Simulation summary

crystal  symmetry  system  experiment  functional  remark  result
Ni2Ag3Al3  P4mm  -  -  WC  -  DOS within ~0.2 eV of E_F 0.374 states/eV per atom
tetragonal zirconium oxysulfide  -  uniaxial strain ε = +2% along [110]  -  PW91  -  conduction-band effective mass 0.43 m0
Ga2SeS  P63mc  uniaxial strain ε = -2% along [1-100]  -  PBEsol+D3  -  harmonic mean of the directional hole effective masses 0.302 m0; strain-induced change in total energy 2.918 meV per atom; uniaxial stress (tension positive) -1.967 GPa
Li2V3NbO8  R-3m  -  -  DFT (PBE)  doubtful  maximum local spin moment 1.631 μB
ScBN2  P3m1  -  -  rev-vdW-DF2  -  atomic volume 10.4 Å^3/atom
Mo4S3Te5  Cm  -  -  rev-vdW-DF2  -  computed energy band gap 0.15 eV
silicon disulfide  P3221  -  -  MACE-MPA-0 (machine-learned potential)  -  shear modulus (VRH average) 19.97 GPa; E_Hill 49.80 GPa; C11 47.94 GPa; C12 24.47 GPa; C13 15.60 GPa; C33 95.34 GPa
zirconium monosilicide  Cmmm  -  ZrSi (Cmcm): volume = 17.49 Å³/atom (diffraction)  DFT (PBE)  -  atomic volume 18.2 Å^3/atom